compound  space group  system  theory  remark  result  experiment
cubic perovskite rubidium germanium iodide  -  -  HSE06@PBE  -  computed bandgap 0.84 eV  -
rutile VO2  P42/mnm  +2.4% uniaxial strain along [001], other dimensions held  DFT-PBE  -  mean density of states in a window of roughly ±0.2 eV centred on E_F 0.520 states/eV per atom; spin polarization P close to the Fermi level 99.83 %; maximum local spin moment 1.196 μ_B  -
PbRuSr₂O₆  No. 123  -  DFT-PBEsol  -  heat of formation -1.74 eV per atom  -
PbSiCSn  No. 156  -  rev-vdW-DF2  -  atomic volume 21.5 A^3/atom  -
Zn₃SnS₄  No. 6  -  rev-vdW-DF2  -  ⟨d⟩ from the Zn site to its 3 NNs 2.306 Å  -
WC-type niobium mononitride  -  -  DFT-PBEsol  -  mean density of states in a window of roughly ±0.2 eV centred on E_F 0.117 states/eV per atom; ħω_p (directional average) 1.567 eV; basal-plane Drude plasma energy ħω_p 1.660 eV; free-carrier plasma energy in the c direction 1.363 eV; ⟨ρλ⟩ (orientational average) 61.22 10⁻¹⁶ Ω m²; basal-plane resistivity scaling figure of merit (ρ_0λ) 55.08 10⁻¹⁶ Ω m²  NbN (Fm-3m): plasma energy 7.17 eV (film, 295 K, Drude-Lorentz fit to published optical spectra), plasma energy 9.15 eV (film, Drude-Lorentz fit to a published dielectric function), plasma energy 10.6 eV (film, ellipsometry)
4H-gallium(II) selenide  -  -  r²SCAN+D3(BJ)-ATM  -  minimum optical phonon frequency ω_min at the Γ point (imaginary modes negative) 11.83 1/cm; ⟨ε_∞⟩ 6.731; directionally averaged long-wavelength refractive index 2.594  GaSe (phase not stated): electronic permittivity 7 (single crystal, optical dielectric constant), refractive index 2.6 (mid-infrared)
tetragonal BaTiO3  P4mm  -1.5% biaxial strain in the (100) plane  PET-MAD-S 1.6 (machine-learned potential)  -  atomic volume 12.7 A^3/atom  unstrained BaTiO3 (P4mm): volume 12.86 Å³/atom (diffraction)
ordered Ta₀.₅Nb₀.₅  No. 221  at 4 GPa  LAK  -  atomic volume 18.7 A^3/atom  -
ordered Ge₁.₅Si₁.₅N₄  No. 6  -  DFT (LDA)  doubtful  average electron effective mass 0.47 m_0  -
Pb5C3Ge2  P3m1  at 1.5 GPa  DFT-PBEsol  -  atomic volume 22.0 A^3/atom  -
ordered In₀.₅Ga₀.₅N  No. 123  at 5 GPa  DFT-PBEsol  -  unit-cell edge length a 3.140 Å; cell length c 4.433 Å; calculated density 8.077 g/cm³; mean nearest-neighbour distance 2.217 Å; shortest bond length from N to its first coordination sphere 2.217 Å; longest N bond length in the first coordination shell 2.220 Å  -
NiCoFe  No. 44  ε_[010] = +1%, uniaxial  DFT-PBEsol  -  unit-cell edge length a 2.434 Å; unit-cell parameter b 3.550 Å; cell length c 7.431 Å; calculated density 8.971 g/cm³; mean nearest-neighbour distance 2.434 Å; shortest bond length from Fe to its first coordination sphere 2.434 Å  -
TiHf₂S₃Se₃  -  nanosheet  DFT-PBE  -  computed bandgap 0.36 eV  -
SnSi₅C₆  No. 156  at 1.5 GPa  DFT-PBE  -  hole eff. mass (directional harmonic avg.) 0.570 m_0  -
MoTiTe₄  No. 187  (0001)-plane biaxial strain: -1.2%  rVV10  -  mean density of states in a window of roughly ±0.2 eV centred on E_F 0.341 states/eV per atom; strain energy 3.006 meV/atom; ⟨σ_∥⟩ (tension positive) -1.290 GPa  -
ordered Hf₀.₅Zr₀.₂₅Ti₀.₂₅O₂  No. 115  (001)-plane biaxial strain: +1.6%  DFT (LDA)  -  atomic volume 13.2 A^3/atom  -
ordered Sn₀.₇₅Ge₀.₂₅S₀.₂₅Se₁.₇₅  -  nanosheet  DFT-HSE06  doubtful  electron affinity χ 5.26 eV  -
bismuth oxyselenide (Bi₂O₂Se)  No. 139  -  DFT-PBEsol  -  atomic volume 18.2 A^3/atom  volume 18.49 Å³/atom (diffraction)
simple hexagonal tin  -  -  DFT-PBEsol  -  mean density of states in a window of roughly ±0.4 eV centred on E_F 0.508 states/eV per atom  -
Ti3P-type Nb3Si  P42/n  -  DFT-r2SCAN  -  mean density of states in a window of roughly ±0.4 eV centred on E_F 0.653 states/eV per atom  -
PdPtFeCr  No. 25  shear strain of +1.12% between the [001] and [010] directions  DFT-r2SCAN  -  computed bandgap 0.00 eV  -
Cu2PbZrTe4  Pm  -  PET-OMat-S (machine-learned potential)  -  atomic volume 28.0 A^3/atom  -
In₂CO  No. 187  -  SevenNet-l3i5 (machine-learned potential)  -  G_VRH 43.50 GPa; modulus of elasticity (Hill average) 115.6 GPa; C11 165.3 GPa; C12 107.5 GPa; C13 70.61 GPa; C33 183.7 GPa  -
Sn₃Ga₃Au₂Ir₂  No. 6  -  DFT (LDA)  -  atomic volume 18.9 A^3/atom  -
Ni₁₂FeMn₃  No. 123  (001)-plane biaxial strain: +1.5%  DFT (LDA)  -  mean density of states in a window of roughly ±0.4 eV centred on E_F 1.058 states/eV per atom; spin polarization P close to the Fermi level 10.13 %; maximum local spin moment 2.841 μ_B; strain energy 3.822 meV/atom; ⟨σ_∥⟩ (tension positive) 3.910 GPa  -
rh-indium(III) oxide  -  (0001)-plane biaxial strain: +3.6%, cell clamped out of plane  DFT-PBE  without LO-TO splitting  maximum zone-center phonon frequency (no LO-TO splitting) 498 1/cm  In2O3 (R-3c): highest zone-centre phonon 590 cm⁻¹ (the highest Raman-active mode, of Eg symmetry, at room temperature, by Raman scattering, on a powder)
FeCuS₂O₈  No. 12  -  PET-OMat-S (machine-learned potential)  -  atomic volume 12.0 A^3/atom  -
SnSe2  Pa-3  -  optB88-vdW  -  ΔE vs. 1T structure 33.88 meV/atom  -
Zr₃Si₃N₈  No. 146  -  PET-OMAD-S (machine-learned potential)  -  bulk elastic modulus 108 GPa  -
SnGeO4  Pmn21  -  DFT-PBE  -  longest O bond length in the first coordination shell 2.108 Å  -
ordered W₀.₅Mo₀.₅O₃  No. 99  -  DFT (LDA)  doubtful: it includes the strain energy of another functional's geometry  heat of formation -2.32 eV per atom  -